Formula	Space group	Case	Theory	Remark	Result	expt.
Y₅Ni₁₀Ir₂	#44	helium interstitial	r2SCAN meta-GGA	-	change in the cell's net magnetic moment due to a single helium interstitial 0.00 μ_B	-
Cu₁₆GaB₁₅S₃₂	#81	-	r²SCANh	-	mean atomic volume 14.3 Å³/atom	-
K₂MgGeS₄	#70	-	r²SCAN+rVV10	-	ρ_calc 2.37 g/cc; formation energy with respect to competing phases 33 meV/atom; E_coh per atom 3.73 eV/atom	-
Sr₆HfZr₂Ge₂SiO₁₈	#147	-	r2SCAN meta-GGA	-	net magnetization 0.00 μB/atom	-
TiGaAlGe(113) surface	#129	-	DFT-LDA	-	E_vac − E_F 4.45 eV	-
titanium diboride	#141	-	r2SCAN meta-GGA	-	mean atomic volume 8.4 Å³/atom	TiB2 (P6/mmm): volume = 8.55 Å³/atom (diffraction)
orthorhombic copper germanate	-	-	r²SCAN+U	-	theoretical band-gap energy 2.52 eV	optical gap = 3.5 eV (roughly, at an unstated temperature, from the absorption edge)
Ir₂Sn₂Sb(0001) surface	#194	-	r2SCAN meta-GGA	-	specific surface energy 0.89 J m-2	-
ScBO3	C2/c	-	r2SCAN meta-GGA	-	ρ_calc 3.33 g/cc; formation energy with respect to competing phases 30 meV/atom; E_coh per atom 6.99 eV/atom	ScBO3 (calcite type, R-3c): density = 3.45 g/cm³
FePd₈	#71	-	r2SCAN meta-GGA	-	B_0 185 GPa	-
silicon carbide	#15	-	HSE06 hybrid DFT	-	formation energy from the elements -0.22 eV/atom	SiC (phase not stated): formation enthalpy = -65.3 kJ/mol (298 K)
Ag₈CrV₇F₄₈	#12	-	r2SCAN meta-GGA	-	theoretical band-gap energy 0.12 eV	-
CsNb12C6O6	P-31m	(0001) surface	r2SCAN meta-GGA	-	E_vac − E_F 1.36 eV	-
CsInSe2	C2/c	-	r²SCAN+rVV10	-	net magnetization 0.00 μB/atom	-
TaMnGa₄Al₂	#115	-	r2SCAN meta-GGA	-	ρ_calc 7.71 g/cc; formation energy with respect to competing phases 60 meV/atom; E_coh per atom 3.91 eV/atom; DOS(E_F) 0.20 per eV per atom	-
Zn28PdO30	P3	-	r2SCAN meta-GGA	-	net magnetization 0.00 μB/atom	-
Ca₂Zr₅O₁₂	#2	-	r2SCAN meta-GGA	-	ρ_calc 5.03 g/cc; formation energy with respect to competing phases 23 meV/atom; E_coh per atom 7.14 eV/atom	-
KNaSbAsF₁₀	#2	-	HSE06 hybrid DFT	-	theoretical band-gap energy 4.89 eV	-
CsSn15Te15I	P1	-	r²SCAN+rVV10	-	mean atomic volume 33.4 Å³/atom	-
WCoB(112) surface	#62	NM calculation	r2SCAN meta-GGA	-	specific surface energy 3.49 J m-2	-
TlSc₂S₃	#164	-	r²SCAN+rVV10	-	net magnetization 0.00 μB/atom	-
Be2GaGeSiN5	P21	(100) surface	r2SCAN meta-GGA	-	specific surface energy 2.00 J m-2	-
KLaGeO₄	#62	-	r²SCAN+rVV10	-	formation energy from the elements -2.66 eV/atom	-
La2O2Te	I4/mmm	Ca on La's site	a hydrogen-like model (on r²SCAN's band mass)	a hydrogen-like estimate	acceptor level above the VBM 0.02 eV; deepest defect level measured from the nearest band edge 0.02 eV	-
Lu4Sc4GaAl7O24	P-1	(1-10) surface, against: InP	band alignment (HSE06, as a correction to r²SCAN)	-	ΔE_c relative to InP (HSE06) 2.86 eV; E_v(InP) − E_v at the HSE06 level 2.57 eV; HSE06 limiting barrier height from InP at the most stable surface 2.57 eV	-
Lu5Co4Ge10	P4/mbm	(110) surface, no spin	r2SCAN meta-GGA	-	specific surface energy 1.42 J m-2	-
InGaTe2	P63mc	(11-20) surface	r2SCAN meta-GGA	-	specific surface energy 0.50 J m-2	-
TaNb₂N₃	#194	-	r2SCAN meta-GGA	-	mean atomic volume 10.8 Å³/atom	-
Li₂Sr₃Y₂Mg₁₁N₁₂	#12	-	r2SCAN meta-GGA	-	mean atomic volume 13.1 Å³/atom	-
Ca₂Pd₉Hg(112) surface	#123	-	r2SCAN meta-GGA	-	E_vac − E_F 4.03 eV	-
Hf₂GeSiO₈	#82	nickel interstitial	the study of a defect (r²SCAN, against HSE06's band edges)	-	ΔE_f of the defect at midgap under optimal growth conditions for its formation 3.68 eV; E_f(Ni_i) at E_F = E_VBM + E_g/2 with μ_Ni at its elemental value 3.61 eV	-
Ga₂SiO₄	#33	-	r2SCAN meta-GGA	-	shear modulus of elasticity 25 GPa; modulus of elasticity in tension 61 GPa	-